MgSnSe2 [Pmn21] by PET-OMat-S (machine-learned potential) (remark: doubtful: the cell's symmetry or starting geometry may have kept it from a lower structure) => formation energy from the elements -0.73 eV atom⁻¹
InB3N4 [C2/m, No. 12] by DFT-LDA => formation energy from the elements -1.02 eV atom⁻¹
In2AsSb [P-4m2] by PET-MAD-S 1.6 (machine-learned potential) => formation energy from the elements -0.28 eV atom⁻¹
SnSiO4 [C2221, No. 20] by MACE-MPA-0+D3(BJ) (machine-learned potential) => formation energy from the elements -2.24 eV atom⁻¹
L12 yttrium trialuminide by GGA-PBEsol => formation energy from the elements -0.45 eV atom⁻¹ [measured: YAl3 (P63/mmc): formation enthalpy = -185.6 kJ/mol, or -0.4809 eV/atom (Calvet calorimetry)]
WReS2Te2 [P-6m2, No. 187] by DFT-LDA (remark: doubtful: it includes the strain energy of another functional's geometry) => formation energy from the elements -0.38 eV atom⁻¹
Sc2InAlN4 [P2/m] by WC (remark: doubtful: it includes the strain energy of another functional's geometry) => formation energy from the elements -1.44 eV atom⁻¹
NbV3O8 [Cmmm, No. 65] by r²SCAN (remark: doubtful: it includes the strain energy of another functional's geometry) => formation energy from the elements -2.69 eV atom⁻¹
CeYCo6B4 [P6/mmm, No. 191] by r²SCAN (remark: doubtful: it includes the strain energy of another functional's geometry) => formation energy from the elements -0.40 eV atom⁻¹
LiBiO3 (lithium bismuthate) [R-3c, No. 167] by PBE+rVV10L => formation energy from the elements -1.26 eV atom⁻¹
Y2In3BN6 [Cm] by PET-MAD-S 1.6 (machine-learned potential) => formation energy from the elements -0.57 eV atom⁻¹
Cr3RuAs4 [P2/m, No. 10] by revPBE (remark: doubtful: it includes the strain energy of another functional's geometry) => formation energy from the elements -0.14 eV atom⁻¹
Cd2Cu2S3Se [Cm, No. 8] by GGA-PBEsol => formation energy from the elements -0.32 eV atom⁻¹
Cs2CuAsBr6 [Fm-3m, No. 225] by GGA-PBEsol => formation energy from the elements -1.23 eV atom⁻¹
BaCuTeF [P4/nmm, No. 129] by r²SCAN (remark: doubtful: it includes the strain energy of another functional's geometry) => formation energy from the elements -2.12 eV atom⁻¹
IrPt2NiAl4 [Pmm2, No. 25] by DFT-LDA (remark: doubtful: it includes the strain energy of another functional's geometry) => formation energy from the elements -0.89 eV atom⁻¹